DFT results

Task: estimate the r2SCANh result for Bi3O4Cl (C2/c).
Answer: ΔEf -1.32 eV/atom

Q: What does BEEF-vdW, with its ensemble's spread give for MgO (Fm-3m, no. 225)?
A: The ΔEf is -2.75 eV/atom.
In the lab, it shows a formation enthalpy of -602 kJ/mol (298 K).

Q: What does GGA-PBEsol give for ICl (P21/c)?
A: The ΔEf is -0.20 eV/atom.
In experiments on ICl (P21/c), the formation enthalpy is -8.4 kcal/mol (298 K).

Task: estimate the GGA-PBEsol result for Heusler Ru2TiSn.
Answer: ΔEf -0.58 eV/atom

Q: What does RPBE give for zinc-blende BeTe?
A: The ΔEf is -0.36 eV/atom.

Q: What does PET-OMat (a learned potential that was trained on PBE), at its own relaxed structure and not DFT's give for YAg2 (I4/mmm, no. 139)?
A: The ΔEf is -0.35 eV/atom.
When it is measured, the formation enthalpy is -79.8 kJ/mol (high-temperature direct synthesis calorimetry).

Q: What does HSE give for scheelite-type BaMoO4 (I41/a, no. 88)?
A: The ΔEf is -2.58 eV/atom.
In experiments on it, the formation enthalpy is -373.8 kcal/mol (298 K).

Q: What does GGA-PBE give for Ba2GdInSe5 (Cmc21, no. 36)?
A: The ΔEf is -1.65 eV/atom.

Task: estimate the optB88-vdW result for Cr23C6 (Fm-3m, no. 225).
Answer: ΔEf -0.09 eV/atom
Experiment gives Cr23C6 (Fm-3m) a formation enthalpy of -0.11738 eV/atom (298 K).

Q: What does MS2 give for Yb2Ti2O7 (Fd-3m)?
A: The ΔEf is -3.28 eV/atom.

Task: estimate the vdW-DF-cx result for alpha-Ta2C.
Answer: ΔEf -0.67 eV/atom
As measured, it has a formation enthalpy of -202.92 kJ/mol (298 K).

Task: estimate the r2SCAN+rVV10, corrected for spin-orbit coupling result for stannite-type Cu2ZnSnSe4.
Answer: ΔEf -0.46 eV/atom
Measurements on Cu2ZnSnSe4 (I-4) find a formation enthalpy of -392 kJ/mol (calorimetry of direct synthesis from the elements).

Task: estimate the RPBE result for K2Zn(CN)4 (Fd-3m).
Answer: ΔEf -0.16 eV/atom
As measured, K2Zn(CN)4 (Fd-3m) has a formation enthalpy of -100 kJ/mol (298 K).

Task: estimate the SCAN result for Hg3AsS4Br (P63mc, no. 186).
Answer: ΔEf -0.26 eV/atom

Q: What does RPA give for ScNi2 (Fd-3m) (on the r2SCAN structure)?
A: The ΔEf is -0.48 eV/atom.
In the lab, it shows a formation enthalpy of -129 kJ/mol (powder, direct synthesis calorimetry).

Task: estimate the revPBE result for NaBO2 (R-3c, no. 167).
Answer: ΔEf -2.16 eV/atom
Measurements on it find a formation enthalpy of -977 kJ/mol (298 K).